Calculated properties

- Hg3As4O12 (space group P-31m, #162): r²SCAN mean atomic volume 13.7 Å³ per atom
- SrZnAl2Si (space group I4mm): r²SCAN phonon-limited resistivity at 300 K along the most conductive direction (r2SCAN) 22.74 μΩ cm, maximum-to-minimum directional resistivity ratio from the r²SCAN functional 3.5, phonon contribution to the electrical resistivity at 77 K (Ziman formula) 4.01 μΩ cm, phonon-limited temperature coefficient of resistivity α (r2SCAN, 300 K) 0.38 % per K, Drude relaxation time at 300 K (r2SCAN) 11.1 fs, unscreened plasma frequency ωp from the r²SCAN functional 3.84 eV
- KTaN2 (space group P4/nmm, #129): HSE calculated bandgap energy 1.07 eV [experiment: KTaN2 (Pbca): band gap = 2.5 eV (powder, diffuse reflectance)]
- cubic CsSnCl3 (space group Pm-3m): r²SCAN with spin-orbit coupling r2SCAN+SOC band gap 0.49 eV [experiment: band gap = 2.83 eV (cubic perovskite, powder, 300 K, UV-visible diffuse reflectance)]
- LaMg2As2 (space group P-3m1, #164): r²SCAN unscreened plasma frequency ωp from the r²SCAN functional 3.40 eV, electrical resistivity of a square nanowire 8 nm wide at 300 K (r2SCAN) 58.2 μΩ cm, ρph(77 K) from Ziman's formula with r2SCAN 13.26 μΩ cm, phonon-limited temperature coefficient of resistivity α (r2SCAN, 300 K) 0.35 % per K, Drude relaxation time at 300 K (r2SCAN) 6.5 fs, ratio of the resistivity along the least conductive direction to that along the most conductive 18.30
- ZnGeClF3 (space group Pmn21): r²SCAN+D4 (remark: without LO-TO splitting) highest-frequency Γ mode without LO–TO splitting 537 cm⁻¹
- Na2HgO2 (space group I4/mmm, #139): r²SCAN ρ 6.10 g/cc, energy relative to competing phases -144 meV/atom
- Cs3Nb(O2)4 (space group I-42m): DD-r²SCANH with spin-orbit coupling calculated bandgap energy 6.84 eV
- ilmenite-type MgSnO3 (space group R-3, #148): HSE calculated minimum direct energy gap 4.83 eV, ρ 5.64 g/cc, energy relative to competing phases 15 meV/atom
- Ba2Sr3Zn7 (space group P-62m, #189): r²SCAN ΔEf -0.20 eV/atom
- Cr4AlB4 (space group Immm, #71): GGA-PBEsol direction-averaged CLTE (PBEsol, full QHA, T = 300 K) 6.3 ×10⁻⁶ K⁻¹, proportion of the positive thermal expansion contribution cancelled by negative-Grüneisen phonons at 300 K in PBEsol 0.0 %
- CsUO3I (space group Cmcm, #63), temperature: 300: r²SCAN lattice thermal conductivity along the most conductive direction at 300 K (BTE, r2SCAN) 2.12 W m-1 K-1, smallest principal value of the lattice thermal conductivity tensor at 300 K from the Boltzmann transport equation with r²SCAN 0.26 W m-1 K-1, highest-to-lowest directional ratio of lattice thermal conductivity κl at 300 K obtained by solving the BTE with r2SCAN force constants 8.08, average LTC at 300 K excluding isotope scattering, from r2SCAN Boltzmann transport calculations 0.98 W m-1 K-1, mean relative phonon linewidth at 300 K (r2SCAN) 4.1 %, wave-like tunneling fraction of the lattice thermal conductivity at 300 K calculated with r2SCAN 12 %
- Na2Au (space group P6/mmm, #191): r²SCAN ΔEf -0.20 eV/atom
- wolframite-type ScTaO4 (space group P2/c), temperature: 300: GGA-PBEsol c-axis lattice thermal conductivity at 300 K (BTE, PBEsol) 10.72 W m-1 K-1
- CaCoAsF (space group P4/nmm, #129): r²SCAN calculated bandgap energy 0.00 eV
- MgAl2S4 (space group I-4, #82): QSGW with the vertex vertex-corrected QSGW band gap 5.51 eV, minimum vertical gap Eg,dir at the vertex-corrected QSGW level 5.53 eV [experiment: MgAl2S4 (Pnma): optical gap = 4.33 eV (at 13 K, by optical absorption, on a single crystal)]